Simulation summary

Formula  Theory  Quasi-harmonic atomic volume at 300 K (HSE06) [Å³ per atom]  Degree of cancellation of the positive part of the thermal expansion by negative-γ phonon modes at 300 K with the HSE06 hybrid functional [%]  experiment
orthorhombic perovskite ScAlO3  first-order quasi-harmonic phonons in HSE06 (with r2SCAN's k-mesh correction)  9.36  0.00  volume = 9.30 Å³/atom (293 K, diffraction)